First-principles data

crystal, space group, system, method, remark, volume [Å3/atom], experimental value
NaSnBr3, P1, "ordered, space group Cm, 57% unlike pairs", rev-vdW-DF2, -, 32.0, -
ZrS2, R-3m, -, r2SCAN+D3(BJ), -, 23.0, -
UMn2, Imma, -, LDA, -, 13.3, volume 15.13 Å³/atom (diffraction)
Zr4Nb5, P-3m1, -, PBEsol, -, 19.3, -
HfOI2, R3m, P = 0.5 GPa, r2SCAN+D3(BJ), -, 23.5, -
Ni7Zn3, C2/m, alternating spin-up and spin-down (010) planes, r2SCAN, doubtful: a label or description may not fit the structure that was computed, 11.1, -
NpAu2Ge2, I4/mmm, -, LDA, not the ground state, 18.8, -
BeCd3S4, I-42m, uniaxial [110] strain of -1%, PET-OMAD-S (machine-learned potential), -, 21.4, -
Fe2Co3In, C2/m, -, PBEsol, -, 12.2, -
TaPd7, C2/m, -, GFN1-xTB (tight binding), -, 15.1, -
Rh3NiAl4, P4/mmm, -, PBEsol, -, 12.8, -
Hf2NbAl, Cmcm, uniaxial [001] strain of -1%, PBEsol, -, 18.7, -
ZrS3, Cmcm, P = 4.5 GPa, vdW-DF, -, 20.8, -
Mn2SnPb3, Fmm2, -, PET-OMat-S (machine-learned potential), -, 23.1, -
FeZn2, I4/mmm, moments aligned in the same direction, BEEF-vdW, -, 13.7, -
Pt7Al, Fm-3m, -, PBEsol, -, 14.8, -